r²SCAN predicts that Sc4FePt3 (P4/mmm) has a density of states at the Fermi energy including spin-orbit interaction of 0.70 per eV per atom and a cohesion energy calculated with SO coupling of 5.47 eV per atom. HSE predicts that trigonal CsTlTiF6 (P312) has a calculated bandgap of 5.29 eV. r²SCAN gives monoclinic Ca6AsP2N (P21/c) a Pugh's ratio B/G of 2.02, a longitudinal elastic wave velocity (vl) of 5.74 km/s, a shear wave velocity of 3.13 km/s, an average acoustic velocity of 3.49 km/s, a Debye characteristic temperature of 357 K and an amorphous limit of the lattice thermal conductivity of 0.79 W/(m·K). r²SCAN shifted to the HSE06 gap predicts that orthorhombic MgZrMo3O12 (Pna21) has a refractive index along the a axis at 589 nm of 1.90, a refractive index n along [010] at λ = 589 nm of 1.90 and a refractive index for 589 nm light polarised parallel to the c-axis of 1.89. r²SCAN predicts that orthorhombic ScHf2Ni4Ge4 (Immm) has a calculated band gap with SOC of 0.00 eV. r²SCAN gives Mo3Cr13 (Amm2) a net magnetic moment μ of 0.01 μ_B/atom. r²SCAN predicts that tetragonal MgCo2In5 (P42/m) has an EFG Vzz (Mg) of -3.27 ×10²¹ V/m², an electric field gradient asymmetry η at the magnesium nucleus of 0.01, a magnitude of the Mg quadrupole coupling constant of 15.7 MHz, a Mg NQR frequency ν_NQR (highest line) of 4.71 MHz, an EFG Vzz (Co) of 1.52 ×10²¹ V/m² and an electric field gradient asymmetry η at the cobalt nucleus of 0.98. r²SCAN predicts that orthorhombic ScTi4N6 (Cmcm) has an unscreened intraband plasma energy of 2.55 eV, a lowest unscreened intraband plasma energy over electric-field directions of 1.19 eV, a first (lowest) plasmon energy of 12.47 eV, a solar energy absorption of an opaque layer of 65 %, a visible light transmission (VLT) through a 10 nm film of 56 % and a width of the energy range where the principal components of Re ε differ in sign of 0.36 eV. r²SCAN predicts that hexagonal ScNbSnC (P-6m2) has an ε1 at 633 nm of 0.48 and an imaginary permittivity ε″ at 633 nm of 19. r²SCAN predicts that LaZn2Si2 (P4/mmm) has a ħω_p of 5.19 eV, a √⟨v_F²⟩ of 8.36 ×10⁵ m/s, a λ × ρ0 of 15.8 ×10⁻¹⁶ Ω m², a minimum plasma energy ħω_p of 5.02 eV, an ωp,max of 5.27 eV and a ρ × λ (best axis) of 15.2 ×10⁻¹⁶ Ω m². r²SCAN predicts that monoclinic Tm15S22 (C2/m) has an elastic constant C11 of 134 GPa, an elastic constant C12 of 43.3 GPa, an elastic constant C13 of 60.3 GPa, an elastic constant C22 of 147 GPa, an elastic constant C23 of 51.4 GPa and an elastic constant C33 of 156 GPa. r²SCAN predicts that K3NiO2 (P41212) has a mean atomic volume of 20.8 Å³ per atom. Experiment gives it a volume of 21.34 Å³/atom (diffraction). r²SCAN predicts that tetragonal CaAg2GeSi (I4mm) has a B0 of 79 GPa. r²SCAN gives Ba8In3 (Pm-3m) a Ba-5d N(EF) per eV per Ba atom of 0.41, an In-5s N(EF) per eV per In atom of 0.038 and an In-5p N(EF) per eV per In atom of 0.93. r²SCAN+rVV10 gives TlHg2AlBr4 (P1) a m*_DOS (electrons) of 1.4 m0, an effective conduction band density of states (300 K) of 4.3e+19 cm^-3, an energy separation between the two lowest conduction bands of 0.60 eV, a hole effective mass of 1.1 m0, a valence band DOS mass of 1.7 m0 and a hole effective density of states (Nv) at 300 K of 5.4e+19 cm^-3. r²SCAN predicts that monoclinic CoGe2 (C2/m) has an ε1 at 633 nm of 14 and an imaginary permittivity ε″ at 633 nm of 24.